Computed values

DFT-PBEsol predicts that WVSi4 (P4/mmm) (remark: without LO-TO splitting) has an ω_max(Γ) of 435 1/cm.

DFT-PBEsol predicts that magnesium dichloride (MgCl2) (P4_2/mnm) (remark: without LO-TO splitting) has an ω_max(Γ) of 315 1/cm.

PET-OMAD-S (machine-learned potential) predicts that C4Si3Ta (P3m1) (remark: without LO-TO splitting) has an ω_max(Γ) of 840 1/cm.

DFT-PBEsol gives ScGaN2 (P3m1) (remark: without LO-TO splitting) an ω_max(Γ) of 617 1/cm.

DFT-PBEsol predicts that AsInNSb (P3m1) (remark: without LO-TO splitting) has an ω_max(Γ) of 449 1/cm.

PET-OMAD-S (machine-learned potential) predicts that B2 OsZr (remark: without LO-TO splitting) has an ω_max(Γ) of 177 1/cm.

DFT-PBEsol predicts that CN2Nb2Zr (I4/mmm) (remark: without LO-TO splitting) has an ω_max(Γ) of 667 1/cm.

DFT-PBEsol gives ilmenite-type magnesium metagermanate (remark: without LO-TO splitting) an ω_max(Γ) of 686 1/cm. When it is measured, the highest zone-centre phonon is 722 cm⁻¹ (powder, Raman and infrared spectroscopy).

DFT-PBEsol predicts that PtSiZr (Pnma) (remark: without LO-TO splitting) has an ω_max(Γ) of 388 1/cm.

DFT-PBEsol gives C2HfSi (P3m1) (remark: without LO-TO splitting) an ω_max(Γ) of 785 1/cm.

PET-MAD-S 1.6 (machine-learned potential) predicts that Al2N4ScY (R-3m) (remark: without LO-TO splitting) has an ω_max(Γ) of 747 1/cm.

DFT-PBEsol predicts that MoSi4W (Cmmm) (remark: without LO-TO splitting) has an ω_max(Γ) of 442 1/cm.

DFT-PBEsol gives chalcopyrite lithium indium telluride (remark: without LO-TO splitting) an ω_max(Γ) of 329 1/cm.

DFT-PBEsol gives scandium dihydride (ScH2) (Fm-3m) (in the LuH2 lattice) (remark: without LO-TO splitting) an ω_max(Γ) of 1045 1/cm.

DFT-PBEsol gives MgO2Zn (R-3m) (+0.8% uniaxial strain parallel to [1-100]) (remark: without LO-TO splitting) an ω_max(Γ) of 532 1/cm.

BLYP predicts that B2 CoAl (Pm-3m) (+2.25% uniaxial strain along [110], other dimensions held) (remark: without LO-TO splitting) has an ω_max(Γ) of 295 1/cm.